First-principles data

Within optB88-vdW, Heusler LiAg₂In is found to have a density of states N(E) averaged over approximately EF ± 0.2 eV of 0.284 states/eV per atom, an average Fermi velocity of 12.18 10⁵ m/s, a Hill-averaged shear modulus GH of 15.75 GPa, an E_Hill of 43.60 GPa, a stiffness matrix element C11 of 68.48 GPa and a stiffness matrix element C12 of 59.98 GPa.
ordered AlSe₀.₅S₀.₅ [P-6m2, no. 187] was studied in DFT (LDA), where its hole effective mass mh* harmonically averaged over directions equals 0.457 m_0.
AuFeOTe [Cmme, no. 67] (-0.75% biaxial strain parallel to (001)) was studied in DFT-PBE, where its magnetic moment equals 0.0 μ_B/atom.
RbAsF6 [R-3] (on the lattice of KAsF6) was studied in PBE0, where its calculated electronic band gap equals 8.2 eV.
Within DFT (LDA), ordered Ga₀.₅In₀.₅N [R-3m, no. 166] is found to have a lowest optical-branch frequency at the BZ center (negative for an imaginary mode) of 129.2 cm-1.
Within GFN1-xTB (tight binding), ordered ZrSe₀.₅S₀.₅ [Imm2, no. 44] is found to have a lowest optical-branch frequency at the BZ center (negative for an imaginary mode) of 65.99 cm-1.
Ti₃Mo₃C₅ [Cm, no. 8] was studied in rSCAN (remark: doubtful: it includes the strain energy of another functional's geometry), where its formation energy from the elements equals -0.7 eV atom⁻¹.
Mn2Fe2PtNi5 [P4mm] was studied in PET-OMat-S (machine-learned potential), where its stiffness matrix element C44 equals 101.0 GPa.
Within DFT-PBEsol, AlGaO₃ [R32, no. 155] is found to have a calculated electronic band gap of 4.0 eV. In experiments on AlGaO3 (alloy, R-3c), the band gap is 6.45 eV (film, XPS energy-loss onset).
A sheet of GaS was studied in PBE+D3(BJ), where its calculated electronic band gap equals 2.5 eV.
Within DFT-PBE, Na₂TaNbO₆ [P4/mmm, no. 123] is found to have a bulk modulus B of 188 GPa.
SrPbAsI [R3m, no. 160] was studied in optB88-vdW, where its volume per atom equals 36 Å^3/atom.